Calculations on ScAlP2 [P-4m2] with DFT-PBE yield a calculated smallest direct gap of 1.350 eV. With GW (G₀W₀@PBE), we obtain for cubic barium fluoride [No. 225] a calculated bandgap of 9.64 eV. In experiments on BaF2 (Fm-3m), the band gap is 10.6 eV. With DFT-PBEsol, we obtain for CaAgTeF [P4/nmm] a direction-averaged n(0) of 2.704. With DFT-r2SCAN, we obtain for C54 TiSi2 [Fddd] (+1.5% uniaxial strain along [010], other dimensions held) a DOS near E$_F$ (about ±0.2 eV) of 0.343 states/eV per atom, a direction-averaged ω$_p$ of 5.333 eV and an orientationally averaged ρλ figure of merit of 12.16 10⁻¹⁶ Ω m². When unstrained TiSi2 (Fddd) is measured, the plasma energy is 4.2 eV (optical). Calculations on Ti$_3$ZrN$_4$ [No. 221] with DFT-r2SCAN yield a V/N of 10.2 A^3/atom. With PET-OMAD-S (machine-learned potential), we obtain for NbTa$_2$N$_3$ [No. 187] a K$_0$ of 309 GPa. With DFT-PBEsol, we obtain for GaCuTi$_2$ [No. 123] (remark: doubtful) a Fermi velocity averaged over the Fermi surface of 2.765 10⁵ m/s. With GLLB-SC, we obtain for rock-salt SrTe [Fm-3m] a calculated bandgap of 3.31 eV. In the lab, it shows a smallest direct gap of 3.6 eV (optical spectroscopy). Calculations on CaCN$_2$ (calcium cyanamide) [No. 166] (+0.8% biaxial strain parallel to (0001)) with DFT-PBEsol yield a K$_0$ of 72 GPa. Calculations on GaAl2NP2 [P3m1] (-0.75% biaxial strain in the (0001) plane) with PET-MAD-S 1.6 (machine-learned potential) yield a strain energy of 1.204 meV atom⁻¹ and a mean in-plane stress σ$_∥$ (positive = tensile) of -1.550 GPa. Calculations on CaAl2Si2-type BaMg2As2 [P-3m1] with DFT (LDA) yield an effective mass of electrons of 0.33 mₑ. Calculations on half-Heusler FeTaSb with PET-OMat-S+D3(BJ) (machine-learned potential) yield a V/N of 17.1 A^3/atom. Calculations on CuCaP [No. 194] with DFT-PBEsol yield a V/N of 17.8 A^3/atom. Calculations on VInNAs [No. 160] with DFT-PBEsol (remark: doubtful) yield an enthalpy of formation of -0.21 eV per atom. With HSE06@PBE, we obtain for GaAs (gallium arsenide) (at a pressure of 2 GPa) a calculated smallest direct gap of 1.496 eV. Experimentally, GaAs (cubic, F-43m) at ambient pressure has a band gap of 1.42 eV (direct). Calculations on GeSi$_3$ [No. 156] (uniaxially strained by -1% along [0001]) with Tersoff (force field) yield a V/N of 20.5 A^3/atom.